DFT results

- Sr3BrCl5 [Amm2]: HSE calculated minimum direct energy gap 6.268 eV
- rhombohedral Ge5Si3 [No. 160], +1.2% uniaxial strain along [11-20]: HSEsol calculated minimum direct energy gap 1.206 eV, strain-induced change in total energy 1.497 meV per atom, uniaxial normal stress (compression negative) 1.861 GPa
- trigonal Ga4In2PAs5 [No. 156]: HISS calculated minimum direct energy gap 1.238 eV
- Ga2AlP3 [P3m1], on the lattice of Ga2AlAs3: AK13 calculated minimum direct energy gap 1.972 eV
- cubic Rb2SBr6 [No. 225]: r²SCAN calculated minimum direct energy gap 1.916 eV
- c-BP, -1.2% uniaxial strain along [001]: WC calculated minimum direct energy gap 3.302 eV; vs expt.: BP (F-43m): smallest direct gap = 4.25 eV (film, photo- and electroreflectance)
- cubic ScLiRb2F6 [No. 225], on the lattice of Rb2LiGaF6: HSE calculated minimum direct energy gap 9.443 eV
- orthorhombic GaAlTe3 [No. 36]: DD-PBE0 calculated minimum direct energy gap 1.318 eV
- TiSi2-type Al2Ru, +1.5% uniaxial strain along [010], other dimensions held: GW (G0W0@HSE06) calculated minimum direct energy gap 1.664 eV
- Rh2O3(II)-type In2O3, -0.75% uniaxial strain along [010]: evGW0@PBEsol calculated minimum direct energy gap 1.963 eV; vs expt.: unstrained In2O3 (cubic, Ia-3): band gap = 2.8 eV (direct)
- Li2Cu2TiS4 [I-42m]: HSE calculated minimum direct energy gap 2.933 eV
- tetragonal ZnMgTe2 [No. 115], +1% biaxial strain in the (100) plane: DD-RSH-CAM calculated minimum direct energy gap 2.648 eV